## La2BiCuS5 (Pnma)
DFT (r2SCAN) results
volume: 22.9 Å³/atom

## EuSn2P2 (R-3m)
r2SCAN+rVV10 results
volume: 24.9 Å³/atom

## Ba2PdAl7 (P-4m2)
DFT (r2SCAN) results
volume: 23.1 Å³/atom

## Am2O2Se (P-3m1)
DFT (r2SCAN) results
volume: 18.8 Å³/atom

## Ba2PtAuZn (P2_1/m)
DFT (r2SCAN) results
volume: 29.5 Å³/atom

## Pd8Ga2P (P4/mmm)
DFT (r2SCAN) results
volume: 14.7 Å³/atom

## ZrNiAuAl (P-3m1)
DFT (r2SCAN) results
volume: 16.5 Å³/atom

## Sr2Pt2Zn (Immm)
DFT (r2SCAN) results
volume: 23.4 Å³/atom

## Co2Se3S (C2/m)
r2SCAN+rVV10 results
volume: 17.1 Å³/atom

## Sr2Mg6In3 (P-62m)
DFT (r2SCAN) results
volume: 28.6 Å³/atom

## GaPSe4 (I-4)
r2SCAN+rVV10 results
volume: 25.8 Å³/atom

## C7H6Cl2O3S (P-1)
r2SCAN+rVV10 results
volume: 11.9 Å³/atom
experiment: volume 12.39 Å³/atom (180 K, diffraction)

## Hg6As2ICl2 (P-1)
r2SCAN+rVV10 results
volume: 28.6 Å³/atom

## La2PdSn8 (P4/mmm)
DFT (r2SCAN) results
volume: 26.4 Å³/atom

## Ca2Ni4Ga3Ge (P-4m2)
DFT (r2SCAN) results
volume: 16.4 Å³/atom

## AgBiCuO4 (Imma)
r2SCAN+U results
volume: 13.7 Å³/atom

## SrNiSn3 (Pmn2_1)
DFT (r2SCAN) results
volume: 24.8 Å³/atom
experiment: SrNiSn3 (I4mm): volume 24.44 Å³/atom (diffraction)

## C9H14Br4 (P-1)
r2SCAN+rVV10 results
volume: 10.8 Å³/atom

## K2TeO3 (P-3)
DFT (r2SCAN) results
volume: 20.1 Å³/atom
experiment: volume 20.11 Å³/atom (diffraction)

## Hf2ZrNi (P4/mmm)
DFT (r2SCAN) results
volume: 19.1 Å³/atom

## EuIrIn4 (Pmma)
DFT (r2SCAN) results
volume: 23.6 Å³/atom
experiment: EuIrIn4 (Cmcm): volume 23.69 Å³/atom (293 K, diffraction)

## Rb2IF7 (C2/c)
DFT (r2SCAN) results
volume: 17.0 Å³/atom

## CrAgAl2 (P4/mmm)
DFT (r2SCAN) results
volume: 15.1 Å³/atom

## Ba5PbS6 (C2/m)
r2SCAN+rVV10 results
volume: 31.5 Å³/atom